First-principles data

We ran MS1 on PtCuCaSi2 (I-4m2) and found that its electronic DOS in a window of about ±0.2 eV centered on the Fermi energy is 0.427 states/eV per atom.
We ran DFT (LDA) on AsSeCl (P21/m) and found that its calculated band-gap energy is 0.93 eV.
We ran PBEsol+SOC on RhAuO2 (P6_3/mmc) (remark: doubtful: the gap is so narrow that the bands may be inverted) and found that its CBM effective mass is 0.56 m_e.
When unstrained GeSe (Pnma) is measured, the band gap is 1.13 eV (single crystal, room-temperature absorption). When GeSe (Cmc2_1) (same cell size and shape as SiSe) is calculated with N12-SX, the calculated band-gap energy is 0.82 eV.
When HfTlCsF6 (P312) is calculated with B3PW91, the calculated direct band gap is 7.037 eV.
We ran DFT-PBEsol on W3Ta2Ti (Cmm2) and found that its volume is 16.3 Å³/atom.
We ran LDA (VWN) on CuPdRuNb (Pmmm) and found that its electronic DOS in a window of about ±0.2 eV centered on the Fermi energy is 0.269 states/eV per atom and its mean Fermi velocity ⟨v_F⟩ is 4.445 10⁵ m/s.
When CsCl2 (C2/m) is calculated with PBEsol+D3(BJ) (remark: without LO-TO splitting), the highest Γ-point phonon frequency is 349 1/cm.
When Ge2TeS2Se (Cm) is calculated with optB88-vdW, the CBM effective mass is 0.48 m_e.
We ran DFT (r2SCAN) on AuLuO2 (P6_3/mmc) and found that its mass per unit volume is 10.74 g/cm3, its nearest-neighbor distance averaged over all atoms is 2.080 angstrom, its unit cell dimension a is 3.447 angstrom, its cell length c is 12.14 angstrom and its ⟨d⟩ from the Au site to its 2 NNs is 2.030 angstrom.
We ran DFT-PBEsol on InFeNAs (R3m) and found that its net spin moment is 0.26 Bohr magnetons per atom.
When CoRbSe2 (I-4m2) is calculated with hybrid DFT (HSE06), the electronic DOS in a window of about ±0.2 eV centered on the Fermi energy is 0.398 states/eV per atom.
When NiHg (P4/mmm) is measured, the volume is 13.98 Å³/atom (diffraction). When NiHg (Pm-3m) is calculated with PET-MAD-S 1.6 (machine-learned potential), the volume is 15.1 Å³/atom.
We ran hybrid DFT (HSE06) on SrHgCu2As2 (P-3m1) and found that its calculated band-gap energy is 0.00 eV.
When CdSn2O5 (Cmcm) is calculated with DFT (LDA) (remark: doubtful: it includes the strain energy of another functional's geometry), the formation energy is -1.60 eV per atom.
We ran PET-OMat-S (machine-learned potential) on Cd5ZnS4Se2 (Cm) and found that its polycrystalline shear modulus in the Voigt-Reuss-Hill approximation is 18.20 GPa, its Hill-averaged Young's modulus is 48.86 GPa, its ν (Hill average) is 0.342, its longitudinal wave velocity of the polycrystalline aggregate is 3.973 km s⁻¹, its polycrystalline shear wave velocity is 1.946 km s⁻¹ and its θ_D^el is 218.8 K.
When Ga2InCu3Te6 (Cm) is calculated with DFT (LDA) (remark: doubtful: it includes the strain energy of another functional's geometry), the formation energy referenced to the R3m phases of CuGaTe2 and CuInTe2 is 0.117 meV per atom.
We ran hybrid DFT (HSE06) on NbSr2O4 (I4/mmm) (under 10 GPa) and found that its volume is 13.6 Å³/atom.
We ran HISS on Al2In2NP3 (Amm2) (biaxially strained by -4.5% in the (001) plane, cell otherwise fixed) and found that its calculated band-gap energy is 0.46 eV.
We ran DFT-PBEsol on Ga3InP2As2 (P3m1) and found that its volume is 22.7 Å³/atom.
As measured, AlAgS2 (I-42d) has a volume of 20.80 Å³/atom (diffraction). We ran r2SCANh+SOC on chalcopyrite AlAgS2 (I-42d) and found that its volume is 21.2 Å³/atom.
We ran DFT-PBEsol on BiCu2Sn4 (R-3m) and found that its volume is 23.5 Å³/atom.
We ran hybrid DFT (HSE06) on Al2Ga2As3Sb (C2) and found that its unit cell dimension a is 12.96 angstrom, its unit-cell edge length b is 5.802 angstrom, its cell length c is 5.802 angstrom, its mass per unit volume is 4.595 g/cm3, its nearest-neighbor distance averaged over all atoms is 2.485 angstrom and its β (conventional cell) is 116.6 °.
We ran PET-OMat-S (machine-learned potential) on HfTi2Au (P4/mmm) and found that its frequency of the lowest Γ-point optical mode (negative values denote imaginary frequencies) is 77.67 1/cm.
When AlMo2C (P6_3/mmc) (same cell size and shape as Ta2AlC) is calculated with PET-OMat-S (machine-learned potential) (remark: without LO-TO splitting), the highest Γ-point phonon frequency is 524 1/cm.
We ran rSCAN on BiCd3ClI2 (Pm) (remark: doubtful: it includes the strain energy of another functional's geometry) and found that its formation energy is -0.61 eV per atom.
We ran MS0 on ZnCaOTe (P6_3mc) and found that its formation energy is -1.68 eV per atom.
We ran rigid-ion Morse (force field) on Zn2SnSiO6 (R3) and found that its incompressibility is 218 GPa.
We ran DFT (LDA) on Ga2Mn2S5 (P-3m1) (remark: not the ground state) and found that its spin polarization P close to the Fermi level is 15.17 % and its maximum spin magnetic moment on a single atom is 4.047 μB.
When Al9Pt2Sr (P6/mmm) (same cell size and shape as SrCo2Al9) is calculated with DFT-PBEsol, the electronic DOS in a window of about ±0.4 eV centered on the Fermi energy is 0.353 states/eV per atom.
When Zn2GeSiP4 (I-42m) is calculated with DFT (r2SCAN), the frequency of the lowest Γ-point optical mode (negative values denote imaginary frequencies) is 110.3 1/cm, the mean phonon thermal conductivity κ_ph at a temperature of 300 K is 35.84 W m⁻¹ K⁻¹, the lattice contribution to the thermal conductivity normal to the c axis at 300 K is 37.28 W m⁻¹ K⁻¹, the lattice thermal conductivity in the c direction at 300 K is 32.96 W m⁻¹ K⁻¹ and the mean phonon thermal conductivity κ_ph at 300 K, excluding phonon-isotope scattering is 38.27 W m⁻¹ K⁻¹.
We ran optB88-vdW on Cd4SeSPo2 (I-4) (remark: without LO-TO splitting) and found that its highest Γ-point phonon frequency is 240 1/cm.